Computed values

Formula & Symmetry & Functional & Absolute Raman efficiency of the dominant line above 50 cm⁻¹ at the HSE06 level [10⁻⁹ per cm and steradian] & sum of HSE06 scattering efficiencies of all Raman peaks above 50 cm⁻¹ excluding longitudinal optical phonons [10⁻⁹ per cm and steradian] & Area of the dominant Raman line normalised to that of the whole spectrum, from the HSE06 hybrid functional [%] & Frequency of the highest optical mode at Γ calculated with the HSE06 hybrid functional, neglecting LO–TO splitting [cm⁻¹] & observed \\
\hline
LaMnO3 & Pnma & HSE & 1280.5 & 3657.0 & 35 & 665 & highest zone-centre phonon = 645 cm⁻¹ (Jahn-Teller distorted perovskite, single crystal, 10 K, far-infrared reflectance) \\
cubic magnesium nitrate & Pa-3 & HSE & 61.9 & 258.4 & 24 & 1573 & - \\